{"compound": "LaPdZn", "space_group": "P-62m", "method": "r2SCAN", "mass per unit volume [g/cm3]": 7.89, "energy above the lowest-energy combination of other phases [meV per atom]": 12, "cohesive energy [eV atom⁻¹]": 3.88, "density of states at the Fermi level [per eV per atom]": 0.66}
{"compound": "Ca2Pd2Zn", "space_group": "Immm", "method": "PBE", "mass per unit volume [g/cm3]": 5.46, "energy above the lowest-energy combination of other phases [meV per atom]": -47, "cohesive energy [eV atom⁻¹]": 3.16, "density of states at the Fermi level [per eV per atom]": 0.42}
{"compound": "K3W2Cl9", "space_group": "P63/m", "method": "HSEsol", "computed VBM–CBM gap [eV]": 2.23}
{"compound": "FeCr3O8H4", "space_group": "No. 8", "method": "r2SCAN", "largest site-resolved magnetic moment [Bohr magnetons]": 3.78, "magnetization [T]": 0.37, "energetic preference for ferromagnetism over the lowest-lying alternative ordering [meV per magnetic atom]": -87}
{"compound": "IrCeSi", "space_group": "No. 198", "method": "r2SCAN", "mean atomic volume [Å³/atom]": 21.3, "measured": "volume 20.75 Å³/atom (diffraction)"}
{"compound": "Al11Mn10Si9", "space_group": "No. 75", "method": "r2SCAN", "mean atomic volume [Å³/atom]": 12.0}
{"compound": "CuMn3V4", "space_group": "No. 229", "system": "double counting: fixed, kelvin: 600", "method": "PBEsol+DMFT at 600 K with a fixed double counting", "spectral weight on magnetic ions normalised to the total at the poorer edge of the DMFT energy gap, assigned 0 if there is no gap or a broad band sets it [%]": 0.0, "mean persistent Mn moment (DMFT) [Bohr magnetons]": 0.2}
{"compound": "CuMg2Sc", "space_group": "No. 129", "method": "r2SCAN", "heat of formation [eV atom⁻¹]": -0.12}